* chalcopyrite CdGeAs2: r2SCAN lowest optical phonon frequency at Γ (imaginary shown as negative) 46.63 1/cm
* In3B5N8 (No. 156): PBE+D3(BJ) cell volume per atom 11 A^3/atom
* α-CsCl, biaxially strained by +0.5% in the (001) plane: PET-OMat-S (machine-learned potential) cell volume per atom 38 A^3/atom; vs lab value: unstrained CsCl (Pm-3m): volume = 35.04 Å³/atom (diffraction)
* PtSSe (No. 2), P-1 ordering, 62% unlike pairs: PBE+D3(BJ) E_f -0.4 eV/atom